Calculated properties

BEEF-vdW run on Pt6FeIr (space group P-3m1), in the Rh6FeIr lattice finished: net magnetic moment = 0.6 μB/atom
TM run on MnPd2 (space group Pnma) finished: net magnetic moment = 0.0 μB/atom
r²SCAN run on CrGeAl2 (space group I4/mmm) finished: net magnetic moment = 0.0 μB/atom
rVV10 run on VCoSb (space group F-43m), tetrahedral magnetic structure finished: net magnetic moment = 0.0 μB/atom; vs experimental value: VCoSb (C1b, F-43m): saturation moment per atom 0.06 μB (annealed at 850 C, weak itinerant ferromagnet, static magnetization)
r²SCAN run on YCr2Si2 (space group I4/mmm), biaxial ε∥ = +2%, (001) plane finished: net magnetic moment = 0.0 μB/atom
DFT-LDA run on Fe5Ge (space group Cmmm) finished: net magnetic moment = 1.9 μB/atom
GGA-PBEsol run on Fe3Ni2 (space group P-3m1) finished: net magnetic moment = 1.9 μB/atom; vs experimental value: Fe0.6Ni0.4 (alloy, Fm-3m): saturation moment per atom 1.78 μB (magnetisation)
BLYP run on Ba4NiSbO8 (space group Cmmm) finished: net magnetic moment = 0.1 μB/atom
PBEsol+SOC run on NbCoNiAl (space group P4/nmm) (remark: doubtful) finished: net magnetic moment = 0.3 μB/atom
GGA-PBEsol run on FeGa4Al (space group I4/mcm), +1% uniaxial strain parallel to [110] finished: net magnetic moment = 0.1 μB/atom
DFT-LDA run on Cr3Ge (space group Fm-3m), -1% biaxial strain in the (111) plane finished: net magnetic moment = 0.0 μB/atom
PBEsol+SOC run on FeNi9Cu2 (space group P4/mmm) finished: net magnetic moment = 0.6 μB/atom
r²SCAN run on Gd3FeIn (space group Pm-3m) (remark: doubtful) finished: net magnetic moment = 4.2 μB/atom
GGA-PBEsol run on CrSb2O6 (space group P4_2/mnm) finished: net magnetic moment = 0.3 μB/atom
r²SCAN run on Cr7Ru (space group I4/mmm) (remark: doubtful) finished: net magnetic moment = 0.3 μB/atom
HISS run on TaNb2Cr2N5 (space group Imm2), at 10 gigapascals finished: net magnetic moment = 0.5 μB/atom
PBEsol+U run on LaV2O6 (space group C2/m) finished: net magnetic moment = 0.1 μB/atom
GGA-PBEsol run on Mn4PtPdNi2 (space group Cmmm), at 10 GPa finished: net magnetic moment = 1.0 μB/atom
r²SCAN run on VFeAs2 (space group Pmc2_1), two-up, two-down spin sequence finished: net magnetic moment = 0.0 μB/atom
r²SCAN run on MnZn (space group P4/mmm) finished: net magnetic moment = 1.9 μB/atom
BEEF-vdW run on Mn2FeAl3 (space group P4/mmm) finished: net magnetic moment = 0.0 μB/atom
GGA-PBEsol run on Eu3MgPt4 (space group P4/mmm) finished: net magnetic moment = 2.5 μB/atom
LDA (VWN) run on B1 TbTe, biaxial ε∥ = -2%, (110) plane finished: net magnetic moment = 2.8 μB/atom
DFT-LDA run on rosiaite-type NiSb2O6, at 4.5 gigapascals finished: net magnetic moment = 0.2 μB/atom
r²SCAN run on VAg5 (space group P2/m), at 6 GPa finished: net magnetic moment = 0.0 μB/atom
HSE run on Co4Pd5PtNi2 (space group P1), P1 atomic arrangement with 35% mixed pairs (remark: doubtful: the cells may be in different spin or electronic states, so their differences needn't come from the stated change) finished: net magnetic moment = 1.0 μB/atom
GGA-PBEsol run on Mn4Se2STe (space group I-42m) (remark: not the ground state) finished: net magnetic moment = 2.4 μB/atom
GGA-PBEsol run on La3CeCu2O8 (space group Amm2) finished: net magnetic moment = 0.0 μB/atom
GGA-PBEsol run on GdRhGa (space group P-62m) finished: net magnetic moment = 2.3 μB/atom
HSE run on CrNiSi (space group Pnma), spins up-down-up-down finished: net magnetic moment = 0.1 μB/atom
GGA-PBEsol run on V2Mo2O7 (space group C2/m) finished: net magnetic moment = 0.4 μB/atom
PBEsol+SOC run on VCo2Ga (space group Fm-3m) finished: net magnetic moment = 0.5 μB/atom; vs experimental value: saturation moment per atom 0.48 μB